Relaxed structures from a DFT study of interstitial Pd in GeAsSe (Pnna)

They can include metastable forms and reference structures, such as a clean host or a free molecule. Learned potentials proposed many of the starting structures, and made any amorphous part.

A periodic cell (As32Ge32PdSe32, charge +1, net moment 1 μB), relaxed in r2SCAN+rVV10:
97
Lattice="10.1717 10.1885 0 10.1717 -10.1885 0 10.1717 0 -11.9088" pbc="T T T"
Pd 21.722 -3.865 -11.674
Se 20.684 -1.675 -10.65
Se 15.643 -1.601 -10.622
Se 25.775 -1.628 -10.586
Se 22.567 1.52 -10.639
Se 17.422 1.608 -10.603
Se 27.619 1.582 -10.636
Se 20.729 8.59 -10.611
Se 12.375 1.61 -10.55
As 14.869 -5.974 -10.383
As 18.234 -4.256 -10.36
As 13.133 -4.22 -10.374
As 19.974 4.214 -10.378
As 18.217 5.948 -10.365
As 20.047 -5.937 -10.317
As 14.895 4.165 -10.276
As 23.344 -4.307 -9.974
Ge 21.686 -0.07 -9.148
Ge 11.456 -0.017 -9.104
Ge 16.541 -0.011 -9.128
Ge 26.717 0.001 -9.139
Ge 18.862 -7.66 -8.97
Ge 18.887 2.531 -8.963
Ge 23.94 2.535 -8.973
Ge 14.237 -2.556 -8.947
Ge 19.284 -2.598 -8.903
Ge 19.308 7.639 -8.95
Ge 16.538 -5.115 -8.772
Ge 24.477 -2.504 -8.805
Ge 13.773 2.506 -8.845
Ge 21.63 5.101 -8.772
Ge 16.597 5.075 -8.717
Ge 21.577 -5.186 -8.516
As 20.002 0.842 -7.575
As 8.032 -0.873 -7.53
As 13.136 -0.896 -7.508
As 18.223 -0.874 -7.527
As 23.323 -0.832 -7.456
As 14.902 0.827 -7.475
As 9.773 0.869 -7.525
As 25.072 0.913 -7.528
Se 17.44 -6.714 -7.297
Se 10.534 -3.51 -7.276
Se 15.667 -3.499 -7.288
Se 17.508 3.467 -7.255
Se 22.529 3.484 -7.31
Se 20.693 -3.464 -7.183
Se 15.727 6.68 -7.205
Se 12.357 3.38 -7.118
Se 13.165 -3.417 -4.769
Se 7.889 -3.496 -4.734
Se 19.971 3.473 -4.692
Se 14.831 -6.644 -4.63
Se 18.14 -3.449 -4.608
Se 9.769 3.538 -4.647
Se 14.905 3.529 -4.63
Se 13.061 6.725 -4.63
As 10.55 -0.723 -4.543
As 5.442 -0.818 -4.394
As 15.665 -0.841 -4.384
As 20.719 -0.823 -4.353
As 7.179 0.932 -4.424
As 17.403 0.909 -4.367
As 22.459 0.92 -4.376
As 12.343 0.971 -4.443
Ge 8.724 -5.148 -3.307
Ge 13.996 -4.973 -3.19
Ge 11.671 -2.419 -3.223
Ge 13.972 5.125 -3.156
Ge 8.884 5.134 -3.146
Ge 6.556 -2.507 -3.01
Ge 6.093 2.6 -2.973
Ge 11.21 2.601 -2.995
Ge 11.656 7.681 -2.955
Ge 11.201 -7.578 -2.948
Ge 16.755 -2.487 -2.93
Ge 8.892 0.065 -2.864
Ge 16.277 2.564 -2.945
Ge 13.969 0.04 -2.817
Ge 3.788 0.053 -2.775
Ge 19.065 0.064 -2.74
As 10.449 -4.068 -1.926
As 12.23 -5.728 -1.61
As 12.298 4.262 -1.551
As 15.635 6.028 -1.562
As 15.633 -4.165 -1.534
As 7.2 4.268 -1.55
As 17.373 4.267 -1.544
As 10.551 6.007 -1.541
Se 8.025 -1.566 -1.39
Se 12.982 -1.6 -1.407
Se 9.796 -8.501 -1.268
Se 2.9 -1.551 -1.295
Se 18.16 -1.536 -1.261
Se 9.801 1.621 -1.338
Se 14.853 1.613 -1.295
Se 4.685 1.661 -1.296

A periodic cell (As32Ge32PdSe32, charge +2), relaxed in r2SCAN+rVV10:
97
Lattice="10.1717 10.1885 0 10.1717 -10.1885 0 10.1717 0 -11.9088" pbc="T T T"
Pd 16.699 6.246 -11.679
Se 25.821 -1.806 -10.676
Se 27.697 1.441 -10.685
Se 15.658 -1.645 -10.568
Se 20.736 -1.64 -10.616
Se 12.342 1.537 -10.62
Se 22.517 1.585 -10.617
Se 20.71 8.504 -10.559
Se 17.455 1.585 -10.529
As 14.898 -5.989 -10.388
As 19.948 -6.004 -10.377
As 13.133 -4.262 -10.353
As 18.217 -4.243 -10.358
As 23.312 -4.313 -10.335
As 19.987 4.117 -10.278
As 14.939 4.18 -10.282
As 18.238 5.805 -9.901
Ge 26.831 -0.153 -9.19
Ge 11.461 -0.044 -9.109
Ge 16.544 -0.043 -9.077
Ge 21.641 -0.041 -9.144
Ge 18.845 -7.705 -8.987
Ge 24.002 2.491 -8.99
Ge 24.383 -2.668 -8.89
Ge 14.23 -2.595 -8.91
Ge 19.333 -2.587 -8.928
Ge 13.752 2.468 -8.943
Ge 16.543 -5.117 -8.761
Ge 18.877 2.458 -8.837
Ge 19.4 7.641 -8.786
Ge 21.609 -5.163 -8.747
Ge 21.698 5.018 -8.709
Ge 16.451 4.922 -8.466
As 23.333 -0.907 -7.559
As 25.14 0.777 -7.641
As 13.119 -0.917 -7.498
As 18.234 -0.922 -7.49
As 14.855 0.831 -7.494
As 20.014 0.787 -7.469
As 9.808 0.881 -7.513
As 8.077 -0.879 -7.441
Se 17.426 -6.764 -7.324
Se 20.767 -3.525 -7.27
Se 12.349 3.434 -7.271
Se 22.635 3.416 -7.256
Se 10.592 -3.61 -7.18
Se 15.625 -3.559 -7.239
Se 15.608 6.676 -7.154
Se 17.478 3.336 -7.09
Se 18.255 -3.374 -4.759
Se 12.977 -3.498 -4.727
Se 14.969 -6.667 -4.609
Se 7.98 -3.424 -4.598
Se 9.706 3.561 -4.584
Se 14.871 3.568 -4.643
Se 20.008 3.569 -4.623
Se 13.085 6.779 -4.572
As 15.652 -0.681 -4.546
As 10.517 -0.804 -4.359
As 20.785 -0.814 -4.358
As 12.255 0.948 -4.406
As 17.453 1.002 -4.437
As 5.485 -0.765 -4.284
As 22.524 0.931 -4.335
As 7.221 0.982 -4.26
Ge 13.795 -5.127 -3.275
Ge 16.795 -2.332 -3.201
Ge 8.982 5.303 -3.183
Ge 8.889 -5.038 -3.139
Ge 13.996 5.159 -3.126
Ge 11.646 -2.499 -2.996
Ge 16.312 2.631 -2.994
Ge 11.201 -7.595 -2.939
Ge 6.591 -2.472 -2.904
Ge 13.989 0.093 -2.866
Ge 11.185 2.624 -2.948
Ge 11.705 7.739 -2.891
Ge 19.084 0.085 -2.809
Ge 6.094 2.624 -2.807
Ge 3.814 0.102 -2.675
Ge 8.901 0.064 -2.697
As 15.533 -3.975 -1.928
As 7.141 4.594 -1.644
As 7.232 -5.922 -1.53
As 12.283 -5.904 -1.512
As 5.492 -4.171 -1.516
As 10.549 -4.141 -1.538
As 12.318 4.277 -1.53
As 10.597 6.048 -1.493
Se 13.155 -1.573 -1.4
Se 18.101 -1.538 -1.38
Se 9.78 -8.533 -1.279
Se 14.904 1.64 -1.342
Se 2.917 -1.503 -1.203
Se 8.004 -1.542 -1.229
Se 4.651 1.735 -1.16
Se 9.8 1.692 -1.249

A periodic cell (As16Ge16PdSe16, charge +2), relaxed in r2SCAN+rVV10 with forces of up to 0.15 eV/Å left:
49
Lattice="10.1717 0 0 0 10.1885 0 0 0 11.9088" pbc="T T T"
Se 2.163 1.575 1.205
Se 7.207 1.651 1.197
Se 0.306 8.572 1.359
Se 5.576 8.562 1.381
As 4.654 4.261 1.524
As 2.954 6.043 1.487
As 9.653 4.584 1.63
As 7.861 6.191 1.923
Ge 1.272 0.045 2.748
Ge 6.352 0.119 2.793
Ge 8.639 2.633 2.806
Ge 3.509 2.574 2.885
Ge 4.029 7.691 2.974
Ge 1.301 5.292 3.145
Ge 9.12 7.847 3.18
Ge 6.134 5.051 3.293
As 9.832 1.092 4.315
As 4.649 0.979 4.375
As 2.927 9.379 4.366
Se 2.075 3.55 4.524
As 8.03 9.579 4.473
Se 7.292 3.487 4.6
Se 5.297 6.675 4.741
Se 0.393 6.784 4.742
Se 9.775 3.287 7.169
Se 2.957 6.552 7.213
Se 7.899 6.63 7.157
Se 4.77 3.333 7.313
As 0.442 9.301 7.426
As 2.211 0.861 7.503
As 5.473 9.252 7.579
As 7.278 0.761 7.662
Ge 8.787 4.932 8.505
Ge 3.822 4.954 8.74
Ge 1.585 7.649 8.795
Ge 1.01 2.449 8.927
Ge 6.538 7.502 8.905
Ge 6.151 2.432 9.062
Ge 9.002 10.014 9.169
Ge 3.803 10.157 9.176
As 0.396 5.855 9.916
As 2.094 4.151 10.342
As 7.265 4.236 10.341
As 5.439 5.881 10.353
Se 9.821 1.483 10.633
Se 2.863 8.512 10.592
Se 4.657 1.561 10.705
Se 8.001 8.372 10.667
Pd 9.037 6.262 11.696

A periodic cell (As32Ge32PdSe32, charge +2), relaxed in r2SCAN+rVV10:
97
Lattice="10.1717 10.1885 0 10.1717 -10.1885 0 10.1717 0 -11.9088" pbc="T T T"
Se 20.733 -1.56 -10.661
Se 15.65 -1.519 -10.687
Se 17.385 1.72 -10.737
Se 22.529 1.671 -10.662
Se 12.35 1.623 -10.632
Se 27.64 1.612 -10.583
Se 25.89 -1.594 -10.501
Se 20.66 8.633 -10.528
As 14.869 -5.905 -10.382
As 19.952 -5.916 -10.382
As 18.209 -4.167 -10.394
As 13.154 -4.127 -10.421
As 23.269 -4.135 -10.371
As 14.831 4.287 -10.394
As 19.886 4.572 -10.289
As 18.099 6.193 -9.961
Ge 16.532 0.104 -9.22
Ge 21.632 0.057 -9.202
Ge 11.468 0.074 -9.096
Ge 18.81 2.637 -9.087
Ge 19.304 -2.473 -8.986
Ge 14.254 -2.445 -8.996
Ge 26.721 0.086 -9.044
Ge 13.747 2.595 -8.974
Ge 23.905 2.634 -8.973
Ge 18.86 -7.559 -8.934
Ge 24.361 -2.491 -8.902
Ge 16.54 -5.023 -8.783
Ge 21.604 -5.028 -8.773
Ge 21.698 5.316 -8.741
Ge 19.34 7.862 -8.702
Ge 16.327 5.075 -8.627
As 18.221 -0.738 -7.613
As 14.907 0.953 -7.566
As 19.964 1 -7.644
As 13.172 -0.798 -7.528
As 23.257 -0.781 -7.533
As 9.846 1.025 -7.485
As 24.993 0.974 -7.516
As 8.047 -0.661 -7.352
Se 17.423 -6.618 -7.284
Se 15.634 -3.41 -7.316
Se 20.699 -3.423 -7.294
Se 17.493 3.532 -7.294
Se 12.377 3.575 -7.299
Se 22.453 3.6 -7.331
Se 10.63 -3.364 -7.15
Se 15.531 6.716 -7.17
Se 18.112 -3.528 -4.751
Se 9.797 3.325 -4.813
Se 7.961 -3.548 -4.653
Se 14.963 3.414 -4.659
Se 13.123 6.587 -4.728
Se 14.865 -6.74 -4.647
Se 13.106 -3.519 -4.635
Se 19.937 3.439 -4.605
As 20.756 -0.864 -4.477
As 12.342 0.795 -4.454
As 5.452 -0.908 -4.397
As 10.562 -0.916 -4.413
As 7.187 0.84 -4.413
As 22.495 0.896 -4.415
As 15.667 -0.912 -4.347
As 17.469 0.777 -4.269
Ge 8.803 4.93 -3.426
Ge 13.953 -5.149 -3.162
Ge 14.045 5.027 -3.199
Ge 8.884 -5.113 -3.148
Ge 11.22 2.47 -3.072
Ge 11.75 7.661 -3.138
Ge 16.73 -2.662 -3.018
Ge 6.574 -2.571 -2.984
Ge 11.675 -2.569 -2.982
Ge 6.101 2.493 -2.968
Ge 11.195 -7.678 -2.945
Ge 16.34 2.504 -2.924
Ge 3.8 -0.007 -2.8
Ge 8.887 -0.019 -2.826
Ge 13.977 -0.017 -2.777
Ge 19.177 -0.131 -2.722
As 10.589 5.839 -2.003
As 15.649 -4.293 -1.574
As 10.553 -4.22 -1.561
As 12.324 4.141 -1.635
As 7.278 4.205 -1.618
As 15.645 5.946 -1.557
As 12.284 -5.979 -1.536
As 17.406 4.214 -1.519
Se 2.859 -1.636 -1.358
Se 9.805 1.604 -1.37
Se 7.997 -1.61 -1.334
Se 13.069 -1.607 -1.302
Se 4.678 1.582 -1.289
Se 14.851 1.608 -1.294
Se 9.863 -8.705 -1.242
Se 18.171 -1.792 -1.237
Pd 9.061 6.28 -0.21

A periodic cell (As16Ge16PdSe16, charge +2), relaxed in r2SCAN+rVV10 with forces of up to 0.13 eV/Å left:
49
Lattice="10.1717 0 0 0 10.1885 0 0 0 11.9088" pbc="T T T"
Se 0.445 8.624 1.068
Se 5.433 8.736 1.206
Se 2.285 1.648 1.3
As 9.765 4.226 1.343
As 8.022 5.982 1.339
Se 6.943 1.891 1.39
As 3.102 5.835 1.482
Ge 1.26 10.172 2.65
Ge 9.122 7.744 2.697
Ge 6.246 0.116 2.788
Ge 4.01 7.728 2.801
Ge 8.654 2.636 2.869
As 4.504 4.447 2.917
Ge 1.188 5.175 2.951
Ge 3.442 2.318 3.225
Ge 6.738 5.295 3.296
As 9.753 0.905 4.23
As 8.013 9.337 4.239
Se 0.313 6.787 4.431
As 2.783 9.174 4.354
As 4.589 0.689 4.588
Se 5.546 6.964 4.618
Se 1.911 3.596 4.684
Se 7.656 3.74 4.755
Pd 3.728 5.302 5.019
Se 4.828 3.475 7.227
Se 7.984 6.587 7.226
Se 3.154 6.663 7.188
Se 9.816 3.374 7.291
As 2.19 0.87 7.433
As 0.416 9.319 7.378
As 7.337 0.862 7.51
As 5.6 9.291 7.485
Ge 8.893 5.003 8.716
Ge 1.486 7.598 8.74
Ge 3.905 5.022 8.751
Ge 1.105 2.479 8.947
Ge 6.186 2.48 8.939
Ge 6.632 7.582 8.925
Ge 3.857 10.142 9.009
Ge 8.982 10.134 9.107
As 0.432 5.955 10.208
As 2.167 4.222 10.313
As 7.252 4.17 10.358
As 5.521 5.913 10.369
Se 2.942 8.471 10.413
Se 4.672 1.566 10.534
Se 9.928 1.481 10.634
Se 8.09 8.51 10.563

A periodic cell (As32Ge32PdSe32), relaxed in r2SCAN+rVV10 with forces of up to 0.12 eV/Å left:
97
Lattice="10.1717 10.1885 0 10.1717 -10.1885 0 10.1717 0 -11.9088" pbc="T T T"
Se 27.634 1.576 -10.686
Se 25.873 -1.743 -10.601
Se 15.644 -1.63 -10.585
Se 20.736 -1.619 -10.598
Se 12.367 1.532 -10.633
Se 17.476 1.542 -10.611
Se 22.552 1.571 -10.59
Se 20.761 8.544 -10.594
As 23.267 -4.285 -10.459
As 14.868 -5.983 -10.352
As 19.936 -5.984 -10.392
As 18.208 -4.225 -10.364
As 14.871 4.164 -10.426
As 18.233 5.94 -10.354
As 13.124 -4.24 -10.344
As 19.984 4.19 -10.343
Ge 26.737 -0.04 -9.211
Ge 11.466 -0.024 -9.107
Ge 16.558 -0.029 -9.108
Ge 21.653 -0.027 -9.107
Ge 18.846 -7.668 -8.985
Ge 24.334 -2.617 -9.003
Ge 13.779 2.508 -8.984
Ge 14.225 -2.57 -8.914
Ge 19.324 -2.569 -8.928
Ge 18.871 2.515 -8.941
Ge 23.983 2.507 -8.918
Ge 19.35 7.595 -8.929
Ge 16.539 -5.105 -8.761
Ge 21.622 -5.126 -8.804
Ge 16.527 5.035 -8.805
Ge 21.645 5.062 -8.727
As 8.057 -0.874 -7.608
As 13.145 -0.872 -7.499
As 18.236 -0.887 -7.501
As 23.348 -0.922 -7.523
As 25.132 0.778 -7.522
As 9.807 0.9 -7.525
As 14.889 0.877 -7.523
As 19.981 0.862 -7.509
Se 17.45 -6.72 -7.301
Se 15.643 -3.522 -7.251
Se 20.747 -3.541 -7.281
Se 12.368 3.472 -7.322
Se 17.43 3.464 -7.297
Se 15.322 6.391 -7.256
Se 10.553 -3.536 -7.233
Se 22.573 3.478 -7.248
Pd 16.193 8.567 -6.468
Se 13.068 -3.503 -4.655
Se 19.945 3.524 -4.692
Se 14.927 -6.689 -4.627
Se 7.933 -3.471 -4.627
Se 18.155 -3.512 -4.635
Se 9.787 3.49 -4.622
Se 14.885 3.508 -4.647
Se 13.059 6.688 -4.61
As 10.536 -0.862 -4.381
As 15.642 -0.873 -4.413
As 20.725 -0.889 -4.41
As 12.296 0.873 -4.411
As 17.385 0.878 -4.427
As 22.473 0.86 -4.437
As 7.244 0.914 -4.297
As 5.519 -0.83 -4.237
Ge 8.882 -5.084 -3.171
Ge 13.979 -5.091 -3.168
Ge 8.888 5.095 -3.138
Ge 13.992 5.1 -3.142
Ge 11.2 -7.622 -3.046
Ge 11.657 -2.546 -2.988
Ge 16.741 -2.535 -2.982
Ge 16.299 2.55 -2.985
Ge 11.228 2.555 -2.968
Ge 11.647 7.65 -2.958
Ge 6.608 -2.545 -2.874
Ge 6.131 2.589 -2.904
Ge 13.974 0.006 -2.812
Ge 19.058 0.011 -2.822
Ge 8.923 0.021 -2.723
Ge 3.749 0.062 -2.746
As 12.296 -5.974 -1.588
As 10.56 -4.222 -1.571
As 15.621 -4.183 -1.554
As 12.315 4.235 -1.539
As 17.406 4.21 -1.548
As 7.212 4.281 -1.503
As 10.56 5.972 -1.539
As 15.653 5.951 -1.511
Se 9.805 -8.569 -1.359
Se 2.87 -1.565 -1.287
Se 13.067 -1.585 -1.325
Se 18.151 -1.569 -1.321
Se 9.859 1.613 -1.257
Se 14.879 1.6 -1.321
Se 4.661 1.664 -1.262
Se 8.049 -1.597 -1.238

A periodic cell (As16Ge16PdSe16), relaxed in r2SCAN+rVV10 with forces of up to 0.12 eV/Å left:
49
Lattice="10.1717 0 0 0 10.1885 0 0 0 11.9088" pbc="T T T"
Pd 1.464 3.432 0.45
Se 2.463 1.324 1.308
Se 7.245 1.554 1.327
Se 5.462 8.52 1.308
Se 0.402 8.515 1.366
As 4.691 4.172 1.601
As 2.884 5.829 1.559
As 8.041 5.939 1.599
As 9.775 4.197 1.74
Ge 1.281 10.136 2.846
Ge 6.358 10.117 2.803
Ge 3.662 2.478 3.039
Ge 8.608 2.501 3.032
Ge 4.002 7.583 2.959
Ge 9.143 7.595 3.038
Ge 6.344 5.087 3.191
Ge 1.279 5.067 3.291
As 9.755 0.85 4.42
As 2.958 9.261 4.432
As 8.011 9.266 4.427
As 4.738 0.806 4.472
Se 2.168 3.374 4.666
Se 7.192 3.46 4.687
Se 5.429 6.681 4.662
Se 0.367 6.684 4.755
Se 9.757 3.534 7.198
Se 4.78 3.578 7.239
Se 7.919 6.741 7.241
Se 2.974 6.783 7.244
As 0.4 9.398 7.431
As 2.173 0.945 7.45
As 7.246 0.931 7.513
As 5.5 9.363 7.515
Ge 3.876 5.177 8.715
Ge 8.884 5.155 8.687
Ge 1.033 2.61 8.846
Ge 6.159 2.614 8.934
Ge 1.502 7.749 8.856
Ge 6.595 7.714 8.967
Ge 3.818 0.086 9.09
Ge 8.934 0.069 9.096
As 2.083 4.34 10.223
As 0.378 6.081 10.246
As 7.24 4.309 10.345
As 5.484 6.03 10.374
Se 4.711 1.69 10.581
Se 9.848 1.689 10.582
Se 2.875 8.691 10.565
Se 8.058 8.653 10.597

A periodic cell (As16Ge16PdSe16, charge +1, net moment 1 μB), relaxed in r2SCAN+rVV10 with forces of up to 0.10 eV/Å left:
49
Lattice="10.1717 0 0 0 10.1885 0 0 0 11.9088" pbc="T T T"
Pd 1.694 3.252 0.317
Se 7.311 1.517 1.271
Se 5.485 8.529 1.299
Se 0.488 8.482 1.413
Se 2.49 1.255 1.464
As 8.158 5.851 1.486
As 4.692 4.123 1.582
As 2.957 5.857 1.606
As 9.942 4.13 1.692
Ge 6.402 10.124 2.782
Ge 8.713 2.424 2.959
Ge 9.166 7.527 2.997
Ge 4.09 7.576 2.991
Ge 1.325 10.029 2.991
Ge 3.718 2.481 3.135
Ge 6.43 5.034 3.095
Ge 1.357 5.061 3.312
As 8.023 9.198 4.391
As 4.806 0.777 4.503
As 9.753 0.792 4.458
As 3.046 9.19 4.538
Se 7.309 3.438 4.596
Se 5.544 6.609 4.615
Se 2.198 3.379 4.724
Se 0.335 6.617 4.755
Se 9.671 3.579 7.202
Se 4.726 3.613 7.322
Se 2.931 6.783 7.258
Se 7.806 6.76 7.259
As 2.159 1.008 7.46
As 0.382 9.462 7.452
As 7.204 0.99 7.583
As 5.469 9.412 7.6
Ge 8.789 5.189 8.696
Ge 0.968 2.666 8.82
Ge 3.865 5.248 8.776
Ge 1.464 7.791 8.856
Ge 6.096 2.648 9.021
Ge 6.558 7.747 9.033
Ge 3.754 0.127 9.14
Ge 8.91 0.097 9.134
As 1.943 4.466 10.165
As 0.248 6.19 10.242
As 7.221 4.323 10.417
As 5.467 6.051 10.455
Se 4.59 1.748 10.65
Se 9.866 1.72 10.601
Se 2.827 8.697 10.585
Se 8.068 8.664 10.637

A periodic cell (As16Ge16PdSe16, charge +1, net moment 1 μB), relaxed in r2SCAN+rVV10 with forces of up to 0.17 eV/Å left:
49
Lattice="10.1717 0 0 0 10.1885 0 0 0 11.9088" pbc="T T T"
Se 7.12 1.587 1.207
Se 0.403 8.58 1.244
Se 5.297 8.592 1.244
Se 2.153 1.585 1.372
As 8.044 5.846 1.434
As 9.826 4.152 1.491
As 4.676 4.171 1.59
As 2.949 5.905 1.586
Ge 6.258 10.161 2.704
Ge 8.624 2.474 2.809
Ge 9.101 7.558 2.826
Ge 1.333 10.097 2.796
Ge 3.566 2.534 3.044
Ge 4.03 7.596 2.993
Ge 6.385 5.069 3.125
Ge 1.245 5.044 3.162
As 9.599 0.716 4.215
As 7.895 9.15 4.245
As 4.682 0.84 4.416
As 2.934 9.254 4.46
Se 7.361 3.452 4.596
Se 0.278 6.664 4.582
Se 5.532 6.695 4.615
Se 2.13 3.483 4.692
Pd 8.966 1.954 6.24
Se 4.688 3.6 7.26
Se 2.823 6.736 7.274
Se 8.019 6.785 7.343
Se 10.003 3.806 7.429
As 5.531 9.414 7.481
As 2.092 1.016 7.553
As 0.353 9.432 7.57
As 7.29 0.981 7.721
Ge 3.768 5.18 8.773
Ge 8.867 5.262 8.928
Ge 6.06 2.696 8.971
Ge 1.468 7.727 8.97
Ge 6.563 7.744 8.968
Ge 3.804 0.078 9.073
Ge 1.093 2.63 9.127
Ge 8.931 0.035 9.282
As 7.138 4.338 10.434
As 5.417 6.087 10.362
As 2.159 4.364 10.491
As 0.396 6.103 10.487
Se 4.654 1.678 10.592
Se 2.937 8.683 10.588
Se 9.725 1.733 10.704
Se 7.93 8.652 10.711

A periodic cell (As16Ge16PdSe16, charge +1, net moment 1 μB), relaxed in r2SCAN+rVV10:
49
Lattice="10.1717 0 0 0 10.1885 0 0 0 11.9088" pbc="T T T"
Se 7.135 1.514 1.236
Se 2.147 1.487 1.347
Se 0.396 8.473 1.26
Se 5.294 8.503 1.266
As 9.794 4.096 1.515
As 8.01 5.786 1.464
As 4.655 4.107 1.616
As 2.929 5.844 1.613
Ge 6.245 10.086 2.716
Ge 1.329 10.009 2.788
Ge 8.602 2.43 2.859
Ge 9.085 7.482 2.857
Ge 3.539 2.445 3.03
Ge 4.02 7.521 3.024
Ge 1.224 4.976 3.181
Ge 6.367 4.989 3.159
As 9.592 0.625 4.183
As 7.873 9.075 4.264
As 4.661 0.771 4.419
As 2.915 9.187 4.474
Se 7.33 3.392 4.632
Se 0.266 6.593 4.61
Se 5.522 6.623 4.646
Se 2.089 3.376 4.684
Pd 9.395 1.725 6.328
Se 4.67 3.599 7.213
Se 2.82 6.735 7.269
Se 8.042 6.816 7.342
Se 10.04 3.837 7.389
As 5.536 9.422 7.424
As 2.059 1.018 7.524
As 7.33 0.989 7.598
As 0.336 9.425 7.564
Ge 3.774 5.17 8.749
Ge 6.101 2.701 8.879
Ge 8.884 5.269 8.903
Ge 6.55 7.767 8.941
Ge 3.823 0.094 9.028
Ge 1.481 7.729 8.977
Ge 1.098 2.654 9.106
Ge 8.902 0.063 9.248
As 5.427 6.082 10.325
As 7.147 4.334 10.383
Se 4.72 1.685 10.529
As 2.173 4.365 10.486
As 0.406 6.094 10.484
Se 2.959 8.711 10.566
Se 9.702 1.769 10.665
Se 7.894 8.691 10.687

A periodic cell (As16Ge16PdSe16), relaxed in r2SCAN+rVV10:
49
Lattice="10.1717 0 0 0 10.1885 0 0 0 11.9088" pbc="T T T"
Pd 1.216 6.995 0.374
Se 5.491 8.645 1.315
Se 0.029 8.935 1.287
Se 2.151 1.672 1.378
Se 7.255 1.669 1.365
As 8.071 5.989 1.549
As 4.729 4.212 1.586
As 9.836 4.286 1.592
As 2.99 5.961 1.657
Ge 6.352 0.061 2.837
Ge 1.23 0.084 2.861
Ge 3.582 2.597 3.041
Ge 8.698 2.614 3.019
Ge 4.094 7.684 2.98
Ge 9.051 7.716 3.005
Ge 1.289 5.143 3.233
Ge 6.388 5.136 3.165
As 4.662 0.899 4.438
As 2.918 9.31 4.389
As 9.751 0.952 4.49
As 7.977 9.367 4.479
Se 0.406 6.841 4.612
Se 2.192 3.554 4.729
Se 7.291 3.579 4.684
Se 5.494 6.739 4.656
Se 4.759 3.471 7.241
Se 9.743 3.472 7.228
Se 2.915 6.647 7.153
Se 7.977 6.673 7.26
As 2.124 0.847 7.449
As 0.352 9.293 7.434
As 7.221 0.902 7.514
As 5.47 9.331 7.459
Ge 8.817 5.04 8.736
Ge 3.795 5.068 8.676
Ge 1.487 7.604 8.796
Ge 1.025 2.51 8.871
Ge 6.54 7.648 8.892
Ge 6.103 2.531 8.976
Ge 3.778 10.163 9.071
Ge 8.883 10.166 9.083
As 0.415 5.931 10.225
As 2.122 4.195 10.278
As 5.406 5.991 10.303
As 7.146 4.26 10.392
Se 2.85 8.521 10.531
Se 4.64 1.577 10.594
Se 9.793 1.584 10.562
Se 7.925 8.608 10.57

A periodic cell (As16Ge16PdSe16, charge +2), relaxed in HSE06:
49
Lattice="10.1717 0 0 0 10.1885 0 0 0 11.9088" pbc="T T T"
Pd 1.42 6.185 0.2
Se 7.174 1.539 1.239
Se 0.384 8.293 1.215
Se 5.4 8.476 1.245
Se 2.185 1.408 1.304
As 8.058 5.745 1.527
As 4.653 4.044 1.599
As 9.868 4.109 1.607
As 2.938 5.734 1.99
Ge 1.346 9.937 2.737
Ge 6.326 10.088 2.701
Ge 8.679 2.361 2.882
Ge 3.532 2.365 3.007
Ge 9.089 7.425 2.952
Ge 4.138 7.58 3.021
Ge 6.391 4.901 3.139
Ge 1.158 4.873 3.432
As 9.785 0.658 4.253
As 7.988 9.16 4.265
As 4.714 0.741 4.39
As 2.968 9.181 4.422
Se 7.31 3.305 4.594
Se 5.558 6.563 4.594
Se 0.278 6.611 4.72
Se 2.149 3.229 4.753
Se 3.002 6.83 7.142
Se 7.876 6.71 7.235
Se 9.836 3.512 7.331
Se 4.667 3.562 7.356
As 0.431 9.606 7.437
As 7.237 1.009 7.593
As 2.224 1.102 7.613
As 5.532 9.419 7.573
Ge 8.707 5.078 8.661
Ge 3.906 5.318 8.703
Ge 1.566 7.885 8.701
Ge 6.07 2.619 9.033
Ge 6.625 7.739 8.969
Ge 8.931 0.133 9.144
Ge 1.016 2.645 9.094
Ge 3.852 0.081 9.165
As 0.319 6.208 9.928
As 2.071 4.603 10.214
As 7.168 4.328 10.406
As 5.483 6.104 10.391
Se 2.882 8.608 10.529
Se 8.143 8.617 10.563
Se 4.679 1.659 10.691
Se 9.761 1.703 10.713

A periodic cell (As16Ge16PdSe16, charge +1, net moment 1 μB), relaxed in HSE06:
49
Lattice="10.1717 0 0 0 10.1885 0 0 0 11.9088" pbc="T T T"
Pd 1.367 6.235 0.236
Se 2.187 1.459 1.347
Se 7.211 1.539 1.27
Se 0.344 8.419 1.263
Se 5.417 8.488 1.29
As 4.686 4.072 1.646
As 9.885 4.149 1.615
As 8.076 5.79 1.556
As 2.987 5.777 1.952
Ge 6.342 10.106 2.739
Ge 1.318 10.007 2.785
Ge 8.697 2.406 2.912
Ge 3.551 2.401 3.043
Ge 9.102 7.489 2.972
Ge 4.143 7.585 3.063
Ge 6.412 4.95 3.175
Ge 1.217 4.928 3.407
As 9.772 0.717 4.324
As 7.996 9.198 4.324
As 4.716 0.756 4.413
As 2.96 9.206 4.439
Se 7.318 3.343 4.619
Se 5.586 6.604 4.643
Se 0.307 6.642 4.715
Se 2.147 3.268 4.763
Se 3.016 6.787 7.14
Se 7.869 6.705 7.215
Se 4.693 3.526 7.332
Se 9.77 3.461 7.252
As 0.418 9.528 7.41
As 2.21 1.028 7.536
As 7.228 0.975 7.573
As 5.513 9.395 7.553
Ge 8.731 5.059 8.618
Ge 3.849 5.236 8.707
Ge 1.539 7.8 8.685
Ge 6.599 7.711 8.949
Ge 1.029 2.632 8.973
Ge 6.076 2.587 9.02
Ge 3.818 0.055 9.134
Ge 8.933 0.088 9.109
As 0.305 6.142 9.946
As 2.062 4.492 10.246
As 7.18 4.31 10.367
As 5.466 6.058 10.356
Se 2.851 8.58 10.502
Se 8.096 8.612 10.547
Se 9.809 1.671 10.627
Se 4.674 1.62 10.667
